With DFT-PBE, we obtain for half-Heusler CoZrSb (remark: without LO-TO splitting) a highest zone-center phonon frequency of 228 cm-1.

With MACE-MPA-0 (machine-learned potential), we obtain for Ti2ZrPb3Se9 (P-3m1, No. 164) (remark: without LO-TO splitting) a highest zone-center phonon frequency of 276 cm-1.

Calculations on Fe5Pt (Cmmm, No. 65) with EAM (force field) (remark: without LO-TO splitting) yield a highest zone-center phonon frequency of 328 cm-1.

Calculations on B4N3P (Amm2, No. 38) with vdW-DF2 (remark: without LO-TO splitting) yield a highest zone-center phonon frequency of 1088 cm-1.

Calculations on ordered AlP0.5As0.5 (R3m, No. 160) (+1.5% (0001) biaxial strain) with DFT-PBEsol (remark: without LO-TO splitting) yield a highest zone-center phonon frequency of 412 cm-1.

With vdW-DF-cx, we obtain for InCuSe2 (P3m1, No. 156) (remark: without LO-TO splitting) a highest zone-center phonon frequency of 225 cm-1. Measurements on InCuSe2 (I-42d) find a highest zone-centre phonon of 212 cm⁻¹ (unpolarised far-infrared reflectivity).

Calculations on Ni3Pt3Fe2 (Pmmm, No. 47) with EAM (force field) (remark: without LO-TO splitting) yield a highest zone-center phonon frequency of 267 cm-1.

With PET-OMat-S (machine-learned potential), we obtain for SnMgN2 (P3m1, No. 156) (remark: without LO-TO splitting) a highest zone-center phonon frequency of 630 cm-1.

With DFT-PBEsol, we obtain for Cd3HgS2Se2 (P3m1, No. 156) (+2% (0001) biaxial strain) (remark: without LO-TO splitting) a highest zone-center phonon frequency of 276 cm-1.

With DFT-PBEsol, we obtain for ordered Ga0.5Al0.5P (P-4m2, No. 115) (-2.4% (100) biaxial strain) (remark: without LO-TO splitting) a highest zone-center phonon frequency of 458 cm-1.

Calculations on ZnCdGe2O6 (R3, No. 146) with DFT-PBEsol (remark: without LO-TO splitting) yield a highest zone-center phonon frequency of 673 cm-1.

Calculations on LiAg2 (P2/m) (+1% uniaxial strain along [010]) with DFT (LDA) (remark: without LO-TO splitting) yield a highest zone-center phonon frequency of 383 cm-1.

With SevenNet-l3i5+D3(BJ) (machine-learned potential), we obtain for Hf2SnSiO8 (I-4m2) (remark: without LO-TO splitting) a highest zone-center phonon frequency of 930 cm-1.

With DFT (LDA), we obtain for BiMg2 (P6/mmm, No. 191) (remark: doubtful; without LO-TO splitting) a highest zone-center phonon frequency of 279 cm-1.

Calculations on CuAu-ordered InGaSb2 (P-4m2) (+1.6% uniaxial strain along [100], other dimensions held) with PET-OMat-S (machine-learned potential) (remark: without LO-TO splitting) yield a highest zone-center phonon frequency of 187 cm-1.

With GFN1-xTB (tight binding), we obtain for In3PAs2 (I-4m2, No. 119) (remark: without LO-TO splitting) a highest zone-center phonon frequency of 331 cm-1.